First-principles data

pyrite-type germanium dioxide / HSE06@PBE / calculated smallest direct gap 2.147 eV; vs measured: GeO2 (rutile, P42/mnm): band gap 4.6 eV (single crystal, spectroscopic ellipsometry)
Ga₄AlPAs₄ (#8), (010) face, 7.9 Å thin film / HSE06@PBE / calculated smallest direct gap 1.984 eV
zinc blende ZnSe, (110) face, 10.0 Å thin film / HSE06@PBE / calculated smallest direct gap 2.765 eV; vs measured: bulk ZnSe (F-43m): band gap 2.7 eV (bulk)
ordered Sn₀.₅Si₀.₅O₂ (#65) / PBE+D3 / calculated smallest direct gap 1.445 eV